Calculated properties

WC predicts that Zr4C3P (space group Pm-3m) has a computed band gap of 0.00 eV.
PBEsol gives C₅Ta₂V₂W (space group P3m1, trigonal) a computed band gap of 0.00 eV.
HSE06 gives B₂CSe (space group I4̄2d, tetragonal) (at 5 GPa) a computed band gap of 1.56 eV.
HSE06 gives Cl₅Cs₂In (space group I4mm, tetragonal) a computed band gap of 4.92 eV.
LDA gives CdRhRuSn (space group F4̄3m, cubic) a computed band gap of 0.00 eV.
HSE06 predicts that CGaHfSc₂ (space group P4/mmm, tetragonal) has a computed band gap of 0.00 eV.
HSE06+D3(BJ) predicts that BrI (space group P2₁/c, monoclinic) (at 4 GPa) has a computed band gap of 2.33 eV.
HSE12s predicts that AsBe₂Na₂Sb (space group P3̄m1, trigonal) (2 + 2 superlattice) has a computed band gap of 1.23 eV.
HSE12 gives BiLi₂Rb₄Sb (space group Amm2, orthorhombic) (+3% uniaxial strain along [001], other dimensions held) a computed band gap of 1.13 eV.
HSE06 predicts that AgCu₄Pt₄Ti (space group Pmmm, orthorhombic) (-4.5% biaxial strain in the (100) plane) has a computed band gap of 0.00 eV.
GW (G0W0 from HSE06) predicts that GeMgS₄Zn (space group I4̄, tetragonal) has a computed band gap of 4.29 eV.
M08-SO predicts that As₂S₂Se (space group R3m, rhombohedral) (on the lattice of Sb2S2Se) has a computed band gap of 2.70 eV. Experimentally, unstrained As2S2Se (amorphous) has an optical gap of 1.79 eV (298 K, glass; edge at 15% transmission, 0.178 cm thick (absorption about 8 cm-1), optical transmission).
HSE06 gives CaCs₂F₂H₂ (space group I4/mmm, tetragonal) (at 2 GPa) a computed band gap of 4.58 eV.
HSE06 predicts that Gd₃OZr (space group P4̄m2, tetragonal) (-4.5% uniaxial strain along [001]) has a computed band gap of 0.00 eV.
r2SCAN0 predicts that YScO3 (space group Imma) (at 10 GPa) has a computed band gap of 6.60 eV. As measured, YScO3 (phase not stated) has a band gap of 5.8 eV (film, co-sputtered on Ge).
HISS gives HgMgS₂ (space group Pmn2₁, orthorhombic) a computed band gap of 3.37 eV.
HSE06 gives As₄CaP₂Sr₅ (space group Amm2, orthorhombic) a computed band gap of 0.72 eV.
HSE06 predicts that Nd2O3 (space group C2/m) has a computed band gap of 4.97 eV. In experiments on Nd2O3 (P-3m1), the optical gap is 4.7 eV (at an unstated temperature, on a single crystal).
PBEsol gives CaO₃Ta (space group Imma, orthorhombic) a computed band gap of 0.00 eV.
HSE06 gives B₃Ir (space group P6̄m2, hexagonal) a computed band gap of 0.00 eV.
GW (G0W0 from r2SCAN) predicts that LaLiTe₂ (space group P3̄m1, trigonal) has a computed band gap of 1.92 eV.
HISS predicts that MnPtBr6 (space group R-3) has a computed band gap of 2.64 eV.
HISS+SOC predicts that Ge₃SnTa₄ (space group Pm, monoclinic) has a computed band gap of 0.00 eV.
HSE06 gives Ca₄F₄STe (space group C2/m, monoclinic) a computed band gap of 3.13 eV.